Computed values

BiPO4 [I41/amd]
functional: r2SCAN
mean atomic volume: 13 Å3/atom
experiment: BiPO4 (P21/m): volume = 13.44 Å³/atom (diffraction)